PBEsol run on AlAg (space group Pmmn) finished: lattice parameter a = 3.038 Å, cell length b = 3.885 Å, lattice parameter c = 5.452 Å, mass density = 6.960 g/cm3, average nearest-neighbour interatomic distance = 2.697 Å
PBEsol run on CuRuNbHf (space group Pmmm) finished: Poisson's ratio (Voigt–Reuss–Hill average) = 0.379, aggregate compressional wave velocity VP = 4.812 km s⁻¹, polycrystalline transverse sound velocity = 2.123 km s⁻¹, ΘD (elastic) = 284.3 K
HISS run on rock salt titanium carbide finished: cell volume per atom = 10 Å^3/atom [experiment: volume = 10.13 Å³/atom (diffraction)]
PBEsol run on InPO4 (indium phosphate) (space group I4_1/amd) finished: directionally averaged long-wavelength refractive index = 1.864, birefringence Δn (ne − no) = 0.072 [experiment: InPO4 (orthorhombic, Cmcm): refractive index = 1.608 (least principal value)]